double perovskite Ba2MgWO6 (Fm-3m), P = 2.5 GPa by DFT-PBEsol -> lowest Γ-point phonon frequency excluding acoustic modes (imaginary reported as negative) 123.3 1/cm, directionally averaged lattice thermal conductivity κL at 300 K 7.109 W/m-K, Tr(κL)/3 at 300 K with zero isotopic mass variance 7.197 W/m-K
NiSi3P4 (I-42m), -1% isotropic strain within the (001) plane by DFT-PBEsol -> lowest Γ-point phonon frequency excluding acoustic modes (imaginary reported as negative) 128.5 1/cm, directionally averaged lattice thermal conductivity κL at 300 K 35.63 W/m-K, lattice thermal conductivity κ⊥ (normal to c) at 300 K 36.34 W/m-K, lattice thermal conductivity parallel to c (300 K) 34.21 W/m-K, Tr(κL)/3 at 300 K with zero isotopic mass variance 36.80 W/m-K [measured: unstrained NiSi3P4 (I-42m): thermal conductivity = 10 W/(m K) (polycrystal, 300 K, PPMS thermal transport option)]
tetragonal Pt2Si by DFT-PBEsol -> lowest Γ-point phonon frequency excluding acoustic modes (imaginary reported as negative) 137.6 1/cm
Hf2TiC2N (P-3m1) by SevenNet-l3i5 (machine-learned potential) -> lowest Γ-point phonon frequency excluding acoustic modes (imaginary reported as negative) 98.00 1/cm
beta-brass (CuZn) (Pm-3m), +2% biaxial strain in the (111) plane, other dimensions held by DFT-r2SCAN -> lowest Γ-point phonon frequency excluding acoustic modes (imaginary reported as negative) 184.0 1/cm
Li2O (Fm-3m), P = 9 GPa by DFT-PBEsol -> lowest Γ-point phonon frequency excluding acoustic modes (imaginary reported as negative) 528.6 1/cm, directionally averaged lattice thermal conductivity κL at 300 K 39.82 W/m-K, Tr(κL)/3 at 300 K with zero isotopic mass variance 42.00 W/m-K
WMoGeSi (P3m1) by DFT-r2SCAN -> lowest Γ-point phonon frequency excluding acoustic modes (imaginary reported as negative) 164.5 1/cm, phonon contribution to the basal-plane electrical resistivity at 300 K 25.26 μΩ cm, phonon-limited resistivity along the c axis at 300 K 11.69 μΩ cm, e-ph coupling constant 0.236, electron mean free path λ (300 K) 11.79 nm
B2 PdCu, -2% strain applied along the [110] axis by DFT-PBEsol -> lowest Γ-point phonon frequency excluding acoustic modes (imaginary reported as negative) 215.2 1/cm